- InScN2 [P4/mmm]: RPBE cell volume per atom 12.6 Å³ per atom
- cubic Ho5Mn3Ga2 [I213, no. 199]: DFT-PBE cell volume per atom 22.1 Å³ per atom
- orthorhombic SbTe2I [Pmma, no. 51]: PET-MAD-S 1.6 (machine-learned potential) cell volume per atom 37.7 Å³ per atom
- trigonal ordered Cd0.5Zn0.5S0.5Se0.5 [P3m1, no. 156], (0001)-plane biaxial strain: -2%: PET-OMAD-S (machine-learned potential) cell volume per atom 22.9 Å³ per atom
- trigonal ordered CdSe0.75Te0.25 [P3m1, no. 156]: DFT-PBEsol cell volume per atom 29.7 Å³ per atom
- rhombohedral antimony(III) selenide: PBE+D3(BJ) cell volume per atom 26.2 Å³ per atom [expt.: Sb2Se3 (Pnma): volume 27.09 Å³/atom (diffraction)]
- cubic ordered Mg0.5Zn0.5Sc2O4 [F-43m, no. 216]: DFT-PBEsol cell volume per atom 11.8 Å³ per atom
- orthorhombic ordered Hf0.25Ti0.75O2 [Cmmm, no. 65]: GFN1-xTB (tight binding) cell volume per atom 9.7 Å³ per atom
- MgZn2S3 [P3m1]: rSCAN cell volume per atom 20.5 Å³ per atom
- Tl4V2O7 [P-3m1], -1% uniaxial strain along [1-100]: DFT-PBE cell volume per atom 19.4 Å³ per atom [expt.: unstrained Tl4V2O7 (P-3m1): volume 18.17 Å³/atom (293 K, diffraction)]
- cubic NbN (niobium mononitride) [Fm-3m, no. 225]: DFT-PBE cell volume per atom 10.8 Å³ per atom [expt.: volume 10.47 Å³/atom (diffraction)]
- tetragonal BaHfZn2 [P4/mmm, no. 123], -2% axial strain in the [110] direction: DFT-PBEsol cell volume per atom 22.3 Å³ per atom
- hexagonal WTaSe2Te2 [P-6m2, no. 187]: rev-vdW-DF2 cell volume per atom 23.7 Å³ per atom
- tetragonal In3PAs2 [I-4m2, no. 119]: DFT (LDA) cell volume per atom 26.7 Å³ per atom
- WMoS3Se [P3m1], +0.8% biaxial strain in the (0001) plane: DFT (LDA) cell volume per atom 17.8 Å³ per atom
- tetragonal Ca2TiSiO6 [P4/mmm, no. 123], -0.75% axial strain in the [001] direction: DFT-PBE cell volume per atom 10.5 Å³ per atom [expt.: unstrained Ca2TiSiO6 (Fm-3m): volume 10.17 Å³/atom (diffraction)]
- CdSnPAs [R3m], -0.8% uniaxial strain along [0001]: PET-OMat-S (machine-learned potential) cell volume per atom 28.2 Å³ per atom
- anatase-type stannic oxide, +2% axial strain in the [001] direction: PET-OMat-S (machine-learned potential) cell volume per atom 14.3 Å³ per atom [expt.: unstrained SnO2 (P42/mnm): volume 11.92 Å³/atom (diffraction)]
- orthorhombic ordered Sn0.5Ge0.5O2 [Cmmm, no. 65]: SevenNet-l3i5 (machine-learned potential) cell volume per atom 11.2 Å³ per atom
- rhombohedral AlGaO3 [R32, no. 155]: SevenNet-l3i5 (machine-learned potential) cell volume per atom 9.4 Å³ per atom
- monoclinic InAl2N3 [Cc, no. 9], (001)-plane biaxial strain: -2.25%: DFT-PBEsol cell volume per atom 11.6 Å³ per atom
- rhombohedral ordered Ge0.125Si0.875 [R3, no. 146]: DFT-r2SCAN cell volume per atom 18.6 Å³ per atom
- orthorhombic BaPbTi2O6 [Amm2, no. 38], +0.8% axial strain in the [001] direction: DFT-PBEsol cell volume per atom 12.7 Å³ per atom
- monoclinic Mg5ZnO6 [C2/m, no. 12], -3.6% axial strain in the [100] direction: DFT (LDA) cell volume per atom 9.0 Å³ per atom